Simulation summary

SrMgF4 in P21, on the r2SCAN structure
functional: LAK
computed minimum direct band gap: 7.55 eV

scheelite-type SrMoO4 in I41/a
functional: r2SCAN+rVV10
P-wave velocity: 5.17 km/s
transverse sound speed c_T: 2.80 km/s
Debye temperature T_D: 380 K
measured: longitudinal speed of sound = 5.106 km/s (298 K, Hill average from single-crystal elastic constants, ultrasonic pulse), transverse speed of sound = 2.83 km/s (298 K, Hill average from single-crystal elastic constants, ultrasonic pulse), Debye temperature = 252 K (scheelite, from elastic constants)

Hg3AsS4Cl in P63mc
functional: RPBE
remark: it relaxed far from the starting structure
lattice parameter a: 7.623 Å
lattice constant c: 12.757 Å
measured: a = 7.45, c = 9.022 Å (single crystal, 293 K, single-crystal X-ray diffraction)

Heusler Co2FeGe in Fm-3m
functional: rev-vdW-DF2
lattice parameter a: 5.696 Å
measured: a = 5.743 Å (powder X-ray diffraction)

PrNi5 in P6/mmm
functional: BEEF-vdW
V/N: 14.6 Å^3/atom
measured: volume = 14.17 Å³/atom (diffraction)

3R-ZrCl2
functional: revPBE+D3
lattice parameter a: 3.360 Å
lattice constant c: 18.898 Å
measured: a = 3.382, c = 19.378 Å (3-layer polytype, single crystal, single-crystal X-ray diffraction)

hexagonal CuS, using the r²SCAN-relaxed structure
functional: mBJ
computed electronic band gap: 0.00 eV

Ni3Sn4 in C2/m
functional: r2SCAN+rVV10
lattice parameter a: 12.130 Å
b-axis lattice constant: 4.041 Å
lattice constant c: 5.182 Å
β angle: 105.19 degrees
measured: a = 12.214, b = 4.06, c = 5.219 Å (diffraction, on the paper's own axes)

FeB-type TiSi in Pnma
functional: r2SCAN
lattice parameter a: 6.508 Å
b-axis lattice constant: 3.631 Å
lattice constant c: 4.990 Å
measured: a = 6.55, b = 3.64, c = 4.99 Å (published cell of synthetic TiSi, on the paper's own axes)

LiOH in P4/nmm
functional: PET-OMat (a learned potential that was trained on PBE), at its own relaxed structure and not DFT's
V/N: 9.5 Å^3/atom
measured: volume = 9.08 Å³/atom (diffraction)

Tl2TeBr6 in P4/mnc
functional: r2SCAN+D4
lattice parameter a: 7.366 Å
lattice constant c: 11.032 Å
measured: a = 7.468 Å (X-ray powder diffraction)

alpha-MnMoO4
functional: HSE06
computed electronic band gap: 3.81 eV